DFT results

tetragonal TaV3Pt4 (I4/mmm) by DFT (PBEsol) => K0 270 GPa
RbNaCu2Se2 (P-3m1) by DFT (PBEsol) => modulus of rigidity (Hill average) 23.56 GPa, Young's modulus (Voigt–Reuss–Hill average) 59.33 GPa, stiffness matrix element C11 113.1 GPa, stiffness matrix element C12 46.15 GPa, stiffness matrix element C13 16.23 GPa, stiffness matrix element C33 42.30 GPa
monoclinic CaPb2WO6 (C2/m) by r2SCAN meta-GGA (remark: doubtful: the cell and its end members may not have kept one structure) => energy relative to the composition-weighted average of Ca3WO6 and Pb3WO6 in their C2/m forms -43.89 meV atom⁻¹
orthorhombic Pt2B (Pnnm) by DFT (PBEsol) (remark: without LO-TO splitting) => highest optical phonon frequency at Γ 604 cm^-1
cubic Cu3SbS4 (P-43m) by TM => average volume per atom 19.1 Å^3/atom [lab value: Cu3SbS4 (I-42m): volume = 19.55 Å³/atom (diffraction)]
Ca4NPTe (Cmcm) by r2SCAN meta-GGA => average electron effective mass 0.35 m0
rock-salt InAs (Fm-3m), -3% uniaxial strain along [110] by r2SCAN+D3(BJ) => average volume per atom 22.3 Å^3/atom [lab value: unstrained InAs (F-43m): volume = 27.79 Å³/atom (diffraction)]
GaAlN2 (I-42d), -1.5% biaxial strain in the (001) plane by DFT (PBEsol) (remark: without LO-TO splitting) => highest optical phonon frequency at Γ 727 cm^-1
Ga3Al2BAs6 (P3m1), +1.6% biaxial strain in the (0001) plane by DFT-LDA => average volume per atom 21.4 Å^3/atom
cubic Rb2PbZnF6 (Fm-3m), P = 7.5 GPa by HSE06+BSE => Eb (lowest direct exciton) 1.044 eV, E_opt (first bright exciton) 5.242 eV, n at 589 nm including e–h interaction 1.730
rutile SnO2 (P42/mnm), +1.2% biaxial strain in the (110) plane by r2SCAN meta-GGA => calculated band gap 1.52 eV [lab value: unstrained SnO2 (rutile, P42/mnm): band gap = 3.6 eV (direct, low temperature)]
Ag2CdSiTe4 (I-42m) by PET-MAD-S 1.6+D3(BJ) (machine-learned potential) => ΔEf -0.19 eV atom⁻¹
tetragonal tungsten digermanide (I4/mmm), uniaxial strain ∥ [100]: -0.75% by HSE06 hybrid DFT => electronic density of states near the Fermi level (within about 0.2 eV) 0.114 states/eV per atom, elastic strain energy 0.899 meV atom⁻¹, σ_uniaxial (tensile > 0) -2.557 GPa
trigonal germanium selenide (P3m1) by rVV10 (remark: doubtful: it relaxed to a cell whose proportions differ from the given one's by over 8%; without LO-TO splitting) => highest optical phonon frequency at Γ 229 cm^-1 [lab value: GeSe (gamma, hexagonal layered, P63mc): highest zone-centre phonon = 269 cm⁻¹ (Raman spectroscopy)]
Be3Hg2Se3Te2 (Cm) by DFT-LDA => calculated smallest valence-to-conduction band gap at the same k-point 0.311 eV
orthorhombic Cs3RbCl4 (Cmmm) by MS1 => ΔEf -2.10 eV atom⁻¹
tetragonal Ir3Pb2Al (P4/mmm) by AM05 => electronic density of states near the Fermi level (within about 0.2 eV) 0.455 states/eV per atom
trigonal GaSnSb (P-3m1), +3% strain along the [1-100] axis, no transverse cell relaxation by MACE-MPA-0 (machine-learned potential) => lowest optical phonon frequency at Γ (imaginary shown as negative) 20.62 cm^-1
orthorhombic MoGeSi (Cmmm) by PET-OMat-S (machine-learned potential) => ΔEf -0.27 eV atom⁻¹
monoclinic MgCdSe2 (Cm) by DFT (PBEsol) => average volume per atom 27.1 Å^3/atom
K2BaTa2O7 (I4/mmm), at 8 GPa by r2SCAN+SOC => average volume per atom 13.8 Å^3/atom
tetragonal copper cadmium germanium sulfide (I-42m) by PET-MAD-S 1.6 (machine-learned potential) => modulus of rigidity (Hill average) 25.82 GPa, Young's modulus (Voigt–Reuss–Hill average) 69.10 GPa, stiffness matrix element C11 94.67 GPa, stiffness matrix element C12 64.90 GPa, stiffness matrix element C13 60.09 GPa, stiffness matrix element C33 83.73 GPa
orthorhombic dicalcium cuprate (Immm) by PET-OMAD-S (machine-learned potential) => average volume per atom 12.2 Å^3/atom [lab value: volume = 12.56 Å³/atom (diffraction)]
rhombohedral lanthanum dibromide (R3m), -1.2% (0001) biaxial strain by DFT-LDA (remark: doubtful: the average over energy may be far from the value at the Fermi level itself, and can even change the other way) => electronic density of states near the Fermi level (within about 0.2 eV) 1.465 states/eV per atom